AlSeAt (space group C2/m, No. 12) by DD-PBE0 => calculated widest gap near the Fermi level 2.378 eV, calculated gap between filled and empty levels 2.378 eV
ThNCl (thorium nitride chloride) (space group P4/nmm, No. 129), Se_Cl, 1-in-16 replacement by r2SCAN => net spin moment of the cell 1 μB, largest spin moment on one atom 0.177 μB
Sr3Pt7Zn2 (space group C2/m, No. 12), neutral Pt_Zn, 48-atom supercell by r2SCAN => mean outward shift of the defect site's first shell of neighbours 0.085 Å, largest shift of a host atom 0.111 Å
In5AsSb4 (space group Cm, No. 8) by HSE06 => calculated band gap 0.21 eV
KTlI2 (space group R-3m, No. 166), (11-20) facet, 12.3 Å thin film by LDA => surface energy 0.23 J/m²
Ru2Ge3 (space group P-4c2, No. 116) by PBEsol => volume 15.0 Å³ per atom [expt.: volume = 14.76 Å³/atom (diffraction)]
VMo2CrN4 (space group P-6m2, No. 187), W_Mo, 1-in-8 replacement by MGGAC => density of states within about 0.4 eV of the Fermi level 0.491 states/eV per atom
Na2Ta2SeS3 (space group P3m1) by PBEsol => elastic constant C13 39.99 GPa, elastic constant C33 136.4 GPa, elastic constant C44 41.82 GPa, Poisson's ratio (Hill average) 0.236, longitudinal speed of sound in a polycrystal 4.739 km/s, transverse speed of sound in a polycrystal 2.784 km/s
PbSnSe2, neutral Pb_Sn in a sheet, 36-atom supercell by HSEsol (remark: doubtful) => ionization potential 6.07 eV
Ba3Sr (space group P-6m2, No. 187) by r2SCAN => formation energy 0.03 eV per atom
GeTe2 (germanium ditelluride) (space group I-42d, No. 122), (110) facet, 16.4 Å thin film by LDA => surface energy 0.46 J/m²
Hf4NiGe (space group I422, No. 97), (100) facet, 6.5 Å thin film by PBEsol => surface energy 2.30 J/m²